First-principles data

zinc-blende InSb, temperature: 300
functional: DFT-HSE06
lattice thermal conductivity along c at 300 K by the Boltzmann equation in HSE06: 17.11 W/(m K)
experiment: thermal conductivity 17.5 W/(m K) (polycrystal, 300 K, less the electrons' part)